{"compound": "orthorhombic AlY2Si2", "space_group": "Immm, #71", "system": "under uniaxial strain of +3% in the [010] direction", "method": "PET-OMAD-S (machine-learned potential)", "V/N [A^3/atom]": 20, "lab value": "unstrained AlY2Si2 (Immm): volume = 20.17 Å³/atom (diffraction)"}
{"compound": "monoclinic V3HfSi4", "space_group": "Pm, #6", "system": "lattice parameters set to HfTi3Si4 values", "method": "PBE", "calculated VBM–CBM gap [eV]": 0.0}
{"compound": "orthorhombic TaScCa2O6", "space_group": "Pmm2, #25", "method": "LDA", "V/N [A^3/atom]": 13}
{"compound": "trigonal ordered GaTe0.25Se0.25S0.5", "space_group": "P3m1, #156", "system": "under uniaxial strain of -2% in the [1-100] direction", "method": "PET-OMAD-S+D3(BJ) (machine-learned potential)", "lowest ω_opt(Γ) (< 0 if imaginary) [cm-1]": 30.35}
{"compound": "orthorhombic Co2RhFe3", "space_group": "Pmma, #51", "system": "under uniaxial strain of +1.6% in the [001] direction", "method": "PBE", "V/N [A^3/atom]": 12}
{"compound": "YBaCuRuO5", "space_group": "P4mm", "method": "SCAN", "total magnetic moment per atom [μB/atom]": 0.0}
{"compound": "rhombohedral ordered MgSn0.5Si0.5O3", "space_group": "R3, #146", "system": "under uniaxial strain of +1.2% in the [0001] direction", "method": "r²SCAN", "strain energy per atom [meV atom⁻¹]": 1.190, "uniaxial stress (+ tensile, − compressive) [GPa]": 3.116}
{"compound": "titanium nitride", "system": "-1.5% (001) biaxial strain", "method": "MEAM (force field)", "V/N [A^3/atom]": 9, "lab value": "unstrained TiN (Fm-3m): volume = 9.49 Å³/atom (diffraction)"}
{"compound": "TaNb2AsO10", "space_group": "P-4", "system": "on the lattice of TaNb2VO10", "method": "PBE", "average electron effective mass [m_0]": 0.54}
{"compound": "MgBeO2", "space_group": "P3m1", "system": "+0.5% uniaxial strain along [1-100]", "method": "HSE06@PBE", "calculated VBM–CBM gap [eV]": 6.3}
{"compound": "orthorhombic Ni6Co3Fe2Mn", "space_group": "Pmm2, #25", "system": "lattice parameters set to MnFe2Pd3Ni6 values", "method": "PBEsol", "average DOS within approximately ±0.4 eV of the Fermi level [states/eV per atom]": 1.020, "electron spin polarization in an energy window around EF [%]": -45.63, "largest atomic spin magnetic moment [μB]": 3.189}
{"compound": "tetragonal Hf2SiN4", "space_group": "I-42d, #122", "system": "biaxially strained by +2.4% in the (001) plane, cell otherwise fixed", "method": "PBE", "average nearest-neighbor distance [Å]": 1.860, "minimum first-shell distance around Si [Å]": 1.769, "longest Si bond length in the first coordination shell [Å]": 1.769}